DFT results

Calculations on MgZnSe2 [No. 156] with LAK yield a computed smallest direct gap of 2.703 eV.

With DFT (PBE), we obtain for CoPt5Ge5 [P21/m] a net magnetic moment of 0.00 μB per atom.

Calculations on Cd2Hg2STe3 [Pm] with DFT (PBEsol) yield a lattice constant a of 6.319 Å, a lattice constant b of 4.495 Å, a lattice constant c of 9.017 Å, a density of 6.748 g/cm³, a mean distance to the nearest neighbour of 2.679 Å and a β of the conventional cell of 90.02 °.

Calculations on SnHgS2 [No. 160] with rev-vdW-DF2 yield a lowest optical phonon at the zone centre (negative if imaginary) of 20.79 cm⁻¹.

With DFT (PBEsol), we obtain for Hf3Zr3Al6C10 [P-3m1] (-2% uniaxial strain along [0001]) a density of states within about 0.4 eV of the Fermi level of 0.092 states/eV per atom, an energy relative to the unstrained cell of 5.395 meV/atom and a uniaxial stress, positive in tension of -7.081 GPa.

Calculations on MgCdGe2O6 [No. 146] with r2SCAN+D3(BJ) (remark: doubtful: it includes the strain energy of another functional's geometry) yield a formation energy of -2.04 eV per atom.

With DFT (PBE), we obtain for HfZr2S5Se [No. 156] (remark: doubtful: it includes the strain energy of another functional's geometry) a formation energy of -1.58 eV per atom.

Calculations on BaPTe3 [P21/c] with DFT (PBEsol) yield a computed band gap of 0.96 eV.

Calculations on tetragonal barium dioxide (ε_biax = +1.6% in the (100) plane) with DFT (PBEsol) yield an energy relative to the unstrained cell of 2.983 meV/atom and a mean in-plane stress, positive in tension of 2.088 GPa.

Calculations on Mg5Zn2Se7 [No. 71] with SevenNet-l3i5 (machine-learned potential) yield a formation energy of -0.98 eV per atom.

Calculations on InAl2P2As [No. 156] (+3.38% shear, axes [1-100] and [11-20]) with DFT (PBE) yield a mean electron effective mass of 0.37 electron masses.

Calculations on In2SeS [No. 187] (ε_biax = -1% in the (0001) plane) with rev-vdW-DF2 yield a volume of 28.0 Å³ per atom.

Calculations on Na2H2OSe [No. 6] (at 8 GPa) with PET-MAD-S 1.6 (machine-learned potential) yield a volume of 12.5 Å³ per atom.

Calculations on Cd5ZnS2Se4 [No. 156] with PET-OMat-S (machine-learned potential) yield an elastic constant C44 of 15.49 GPa, a Poisson's ratio (Hill average) of 0.341, a longitudinal speed of sound in a polycrystal of 3.766 km/s, a transverse speed of sound in a polycrystal of 1.852 km/s and an elastic Debye temperature of 204.9 K.

With DFT (r2SCAN), we obtain for Na2MnFeF7 [No. 74] a largest spin moment on one atom of 4.520 μB.

Calculations on B1 zinc monoxide (uniaxial strain ∥ [110]: +2%) with DFT (r2SCAN) yield a computed smallest direct gap of 2.758 eV. As measured, unstrained ZnO (adamantine, P63mc) has a band gap of 3.3 eV (300 K).

With PET-OMat-S (machine-learned potential), we obtain for gadolinium orthotantalate [No. 13] (ε_biax = +2% in the (001) plane) a volume of 13.3 Å³ per atom. As measured, unstrained GdTaO4 (P2/c) has a volume of 12.61 Å³/atom (diffraction).

With Stillinger-Weber (force field), we obtain for HgZn3S4 [No. 115] (ε_biax = -1.2% in the (001) plane) an energy relative to the unstrained cell of 1.520 meV/atom and a mean in-plane stress, positive in tension of -0.925 GPa.

With DFT (PBEsol), we obtain for C15 KBi2 (ε_biax = +2.4% in the (001) plane) (remark: doubtful: the k-mesh, or the interpolation on it, may be too coarse) a volume of 35.5 Å³ per atom.

Calculations on RbIF2 [No. 166] with DFT (PBEsol) yield a density of 4.262 g/cm³, a mean distance to the nearest neighbour of 2.276 Å, a lattice constant a of 5.875 Å, a lattice constant c of 9.789 Å and a mean distance from the Rb site to its 2 nearest neighbours of 2.790 Å.

With DFT (PBEsol), we obtain for a 2D slab of BiSbTe3 (in-plane strain: +0.5%, biaxial) a mean electron effective mass of 0.09 electron masses.

Calculations on Si2Bi2O [I4/mmm] with MACE-MPA-0 (machine-learned potential) yield a volume of 32.2 Å³ per atom.

Calculations on a sheet of ZnGeI6 with DFT (PBEsol) yield a lowest optical phonon at the zone centre (negative if imaginary) of -142.4 cm⁻¹.

Calculations on SrGaAl2Si [No. 164] with PBEsol+D3(BJ) yield a volume of 22.1 Å³ per atom.